formula & symmetry & functional & result & expt. \\
\hline
CdCl2-type NiI2 & R-3m & r2SCAN+rVV10 & lattice parameter a 3.928 angstrom; length of lattice vector c 19.697 angstrom & a = 3.892 Å (CdCl2 type) \\
trigonal Cs$_3$Sb$_2$Br$_9$ & P$\bar{3}$m1, no. 164 & optB88-vdW & lattice parameter a 7.864 angstrom; length of lattice vector c 9.730 angstrom & a = 7.902, c = 9.712 Å (layered vacancy-ordered perovskite, 300 K, powder XRD) \\
tetragonal Rb$_2$Cu$_2$TiS$_4$ & P4$_2$/mcm, no. 132 & PBE+D3 & lattice parameter a 5.535 angstrom; length of lattice vector c 13.099 angstrom & a = 5.605, c = 13.154 Å (153 K, X-ray diffraction) \\
tetragonal LaAu$_2$Ge$_2$ & I4/mmm, no. 139 & BEEF-vdW & lattice parameter a 4.512 angstrom; length of lattice vector c 10.758 angstrom & a = 4.422, c = 10.45 Å (ThCr2Si2-type tetragonal, 300 K, powder XRD) \\
A15 V$_3$Ga & - & AM05 & lattice parameter a 4.719 angstrom & a = 4.826 Å \\
AlB2-type TiB2 & P6/mmm & LAK & lattice parameter a 3.034 angstrom; length of lattice vector c 3.247 angstrom & a = 3.03, c = 3.23 Å (AlB2 type) \\
orthorhombic LiClO$_4$ & Pnma, no. 62 & hybrid DFT (HSE06) & lattice parameter a 8.682 angstrom; unit cell dimension b 6.939 angstrom; length of lattice vector c 4.884 angstrom & a = 8.645, b = 6.851, c = 4.825 Å (173 K, diffraction, on the paper's own axes) \\
chalcopyrite AgAlTe$_2$ & - & DFT (r2SCAN) & lattice parameter a 6.378 angstrom; length of lattice vector c 12.084 angstrom & a = 6.309, c = 11.85 Å (chalcopyrite, 298 K) \\